First-principles data

As2Cu4Y in P42/mnm, no. 136
functional: r2SCAN
volume: 15.3 Å³/atom

CuPdSn in I4/mmm, no. 139, neutral Sn-on-Pd antisite (Sn(Pd)), pure-element reservoirs, 30-atom supercell
functional: r2SCAN
formation energy: 1.40 eV

Sc3BiTe2 in Immm
functional: LDA
density of states within about 0.2 eV of the Fermi level: 0.674 states/eV per atom

CaNRh in P42/mmc, no. 131, neutral Rh vacancy (V(Rh)), pure-element reservoirs, 24-atom supercell
functional: MACE-MPA-0 (machine-learned potential)
formation energy: 1.22 eV

Cl4MoOTl in C2, no. 5, 2D sheet, 2L
functional: MS-PBEl
largest spin moment on one atom: 0.826 μB

CuP2 (copper diphosphide) in P21/c, no. 14, (001)-oriented surface, d_slab = 6.9 Å
functional: PBEsol+D3(BJ)
calculated band gap: 0.00 eV
measured: bulk CuP2 (P21/c): band gap = 1.55 eV (optical absorption edge at room temperature)

Ca3N3W (0001) in P63/m, no. 176, d_slab = 10.0 Å
functional: PBEsol
remark: doubtful: the reference from which the result counts may be unsound
surface energy: 0.69 J/m2

In4LiMgSr6 in C2/m, no. 12
functional: rev-vdW-DF2
remark: doubtful: it includes the strain energy of another functional's geometry
formation energy: -0.34 eV/atom

Os2O2Br3Cl in C2
functional: r2SCAN+D3(BJ)
energy of mixing from OsOCl2 and OsOBr2 in the Immm structure: 2.186 meV/atom

AgO4Ru in C2/c, no. 15
functional: HISS
remark: doubtful: the cell isn't fully relaxed
density of states within about 0.4 eV of the Fermi level: 0.239 states/eV per atom

Ag3PSe4 in Pmn21, no. 31
functional: r2SCANh
calculated widest gap near the Fermi level: 1.463 eV
calculated gap between filled and empty levels: 1.463 eV

Al6FeMn3Pt2 in I4mm, no. 107
functional: PET-OMat-S (machine-learned potential)
transverse speed of sound in a polycrystal: 2.148 km/s
elastic Debye temperature: 306.4 K

N3PZn2 in Cmc21, no. 36, Ni at the P position (Ni(P)), 12.5% Ni-doped
functional: PBEsol
net spin moment of the cell: 1 μB
largest spin moment on one atom: 0.480 μB

In3SbTe2 (IST) in P-3m1, no. 164, (10-10)-oriented surface, d_slab = 14.9 Å
functional: HSE06
remark: doubtful: this k-mesh is coarse for a metal
work function: 4.46 eV

AsIrTe (001) in P21/c, no. 14, d_slab = 12.4 Å
functional: HSE06
ionization potential: 5.13 eV

O4SbV (001) in P21/c, no. 14, d_slab = 5.2 Å
functional: PBEsol
remark: not the ground state
electron affinity: 4.79 eV